Computed values

tetragonal La2Pd4AuGe3 [P-4m2] / r²SCAN / Au quadrupolar coupling magnitude 196 MHz / highest NQR transition frequency for Au 98.2 MHz
orthorhombic K4P3 [Cmcm], holes / r2SCAN+SOC (remark: The undoped crystal's own electrons and holes change the coefficient by 10 μV/K or more up to 10²¹ per cm³ at 300 K, up to 10²¹ at 600 K and up to 10²¹ at 900 K, and the second set's often at heavier doping and lower temperature too. Those values, of which some even have their sign reversed, hang on the overlap, and on giving electrons and holes the same relaxation time. r2SCAN can close a real gap. HSE06 gives these bands no gap) / thermoelectric power (TEP) at 600 K with doping of 1e+18 per cubic centimetre 3 μV/K / thermoelectric power (TEP) at 600 K with doping of 1e+19 per cubic centimetre 3 μV/K
rhombohedral CuCrF6 [R-3], 600 K / r2SCAN+U / intragrain lattice thermal conductivity along a for a grain size of 100 nm 4.7 W/(m·K) / intragranular κ_lat along the b axis (grain size 100 nm) 4.7 W/(m·K) / c-axis lattice thermal conductivity of a single 100 nm grain 6.8 W/(m·K)
monoclinic VF3 [P21/c] / r2SCAN+SOC / vanadium orbital moment m_orb for the [1 0 −0.82] spin direction -0.040 μ_B
half-Heusler ScPdSb / GW (G0W0@r2SCAN) / calculated bandgap energy 0.4 eV [experimental value: band gap = 0.23 eV]
triclinic AgTcO4F [P-1] / r2SCAN+rVV10 shifted to the HSE06 gap / long-wavelength limit of the optical refractive index n_∞ 2.47 / electronic contribution to the dielectric constant 6.16 / n(589 nm) 3.62 / long-wavelength birefringence 0.568 / birefringence at a wavelength of 589 nm 1.877 / direct absorption onset at α = 1 μm⁻¹ 1.90 eV
tetragonal CuIn2PSe2 [I-4m2], holes / HSE06+SOC / peak relaxation-time-normalized power factor at 300 K 9.9 ×10¹⁰ W/(m K² s) / peak relaxation-time-normalized power factor at 600 K 30 ×10¹⁰ W/(m K² s) / peak relaxation-time-normalized power factor at 900 K 52 ×10¹⁰ W/(m K² s)
FeOF [Pnma] / r2SCAN+SOC / Fe orbital magnetic moment (spin quantization axis along b) 0.015 μ_B / O orbital magnetic moment (spin quantization axis along b) -0.002 μ_B / orbital magnetic moment of iron with spins along the a axis 0.015 μ_B / orbital magnetic moment of oxygen with spins along the a axis 0.001 μ_B
tetragonal HfVGa [I4/mmm] / r2SCAN+SOC / MAE density 0.68 MJ/m³ / E_MCA 0.22 meV per magnetic atom
tetragonal RuBi4I2 [I4/m] / r2SCAN+SOC (remark: The undoped crystal's own electrons and holes change the coefficient by 10 μV/K or more up to 10¹⁹ per cm³ at 600 K and up to 10²⁰ at 900 K, and the second set's often at heavier doping and lower temperature too. Those values, of which some even have their sign reversed, hang on the gap, and on giving electrons and holes the same relaxation time. r2SCAN usually makes a gap too narrow. HSE06 gives these bands a gap of 0.83 eV) / ratio of a-axis electrical conductivity to relaxation time at 300 K without doping 3.4e-05 ×10¹⁸ per Ω m s / intrinsic c-axis conductivity per unit relaxation time (σ_c/τ) at T = 300 K 4.8e-05 ×10¹⁸ per Ω m s
TiCoIrGa [F-43m] / r2SCAN+SOC / MAE density 0.36 MJ/m³ / E_MCA 0.12 meV per magnetic atom
cubic Ca3Ir4Sn4 [I-43m], 193Ir Mössbauer spectrum / r²SCAN / Mössbauer quadrupole splitting of iridium -1.11 mm/s / electric field gradient V_zz at Ir -7.22 ×10²¹ V/m² / electric field gradient asymmetry η at the iridium nucleus 0.00
Zr2PtAl3 [R-3m] / r²SCAN / lowest plasmon frequency 16.46 eV / hyperbolic bandwidth 0.00 eV
Mg2Er on AlGaN2(000-1) / r²SCAN / interface energy -0.45 J m-2
cubic LaAu3Sc4O12 [Im-3], holes / HSE06+SOC / thermoelectric power (TEP) at 600 K with doping of 1e+18 per cubic centimetre 801 μV/K / thermoelectric power (TEP) at 600 K with doping of 1e+19 per cubic centimetre 602 μV/K / thermoelectric power (TEP) at 600 K with doping of 1e+20 per cubic centimetre 404 μV/K / thermoelectric power (TEP) at 600 K with doping of 1e+21 per cubic centimetre 204 μV/K
YAgAu [P4/nmm], 197Au Mössbauer spectrum / r²SCAN / Mössbauer quadrupole splitting of gold -1.61 mm/s / electric field gradient V_zz at Au -15.2 ×10²¹ V/m² / electric field gradient asymmetry η at the gold nucleus 0.00
orthorhombic Pd2PtAg5 [Pbam] / r²SCAN / electric field gradient V_zz at Pt 4.76 ×10²¹ V/m² / electric field gradient asymmetry η at the platinum nucleus 0.41
orthorhombic C5H9N2O8Tm [C2221] / r2SCAN+rVV10 / √⟨u_a²⟩ of N at 298 K 0.172 Å / root-mean-square displacement of nitrogen atoms along b at 298 K 0.213 Å / u_rms,∥c(N, 298 K) 0.190 Å / √⟨u_a²⟩ of H at 298 K 0.298 Å / root-mean-square displacement of hydrogen atoms along b at 298 K 0.236 Å / u_rms,∥c(H, 298 K) 0.276 Å
IrPdAl2 [P4/mmm] / r²SCAN / electric field gradient V_zz at Ir 9.45 ×10²¹ V/m² / electric field gradient asymmetry η at the iridium nucleus 0.00 / Ir quadrupolar coupling magnitude 186 MHz / highest NQR transition frequency for Ir 93.2 MHz
hexagonal Cr4GeC2As [P-6m2] / r²SCAN / C11 263 GPa / C12 100 GPa / C13 70.5 GPa
orthorhombic CaRhIn4 [Pmma], holes / HSE06+SOC / thermoelectric power (TEP) at 300 K with doping of 1e+21 per cubic centimetre 0 μV/K
monoclinic HgB2F6 [C2/c] / r2SCAN+rVV10 / electric field gradient V_zz at Hg 6.39 ×10²¹ V/m² / electric field gradient asymmetry η at the mercury nucleus 0.03 / Hg quadrupolar coupling magnitude 59.8 MHz / highest NQR transition frequency for Hg 29.9 MHz / electric field gradient V_zz at B 2.68 ×10²¹ V/m²
hexagonal CaPd2Pt3 [P6/mmm] / r²SCAN / Pd quadrupolar coupling magnitude 39.8 MHz / highest NQR transition frequency for Pd 11.9 MHz / electric field gradient V_zz at Pt -11.8 ×10²¹ V/m² / electric field gradient asymmetry η at the platinum nucleus 0.75
Mg3IrPd2Ga3 [P-62m], 193Ir Mössbauer spectrum / r²SCAN / Mössbauer quadrupole splitting of iridium 2.65 mm/s / electric field gradient V_zz at Ir 17.2 ×10²¹ V/m² / electric field gradient asymmetry η at the iridium nucleus 0.00